matlockite-type BaBrF: theory against experiment

Bulk modulus: measured: 42 GPa (powder, high-pressure X-ray diffraction); 38 GPa; 42.5 GPa (Brillouin scattering and ultrasonic) | calculated: r2SCAN+rVV10 45 GPa; GGA-PBEsol 43 GPa; r²SCAN 41 GPa; PET-OMAD-S (machine-learned potential) 39.72 GPa
Lattice constant c: measured: 7.441 Å; 7.435 Å (PbFCl type) | calculated: GGA-PBE 7.591 Å; r²SCAN 7.455 Å; GGA-PBEsol 7.381 Å
C11: measured: 71.3 GPa (sound velocities) | calculated: r2SCAN+rVV10 74.4 GPa; GGA-PBEsol 70.49 GPa; PET-OMAD-S (machine-learned potential) 64.05 GPa
C66: measured: 24.7 GPa (sound velocities) | calculated: r2SCAN+rVV10 27.6 GPa
Density: measured: 4.96 g/cm³ (tetragonal) | calculated: GGA-PBE 5.01 g/cm³; HSE 5.09 g/cm³; r2SCAN+rVV10 5.25 g/cm³; r²SCAN 5.13 g/cm³; GGA-PBEsol 5.355 g/cm³; PBE0 5.1 g/cm³
C33: measured: 55.4 GPa (sound velocities) | calculated: PET-OMAD-S (machine-learned potential) 51.3 GPa; GGA-PBEsol 55.06 GPa; r2SCAN+rVV10 58 GPa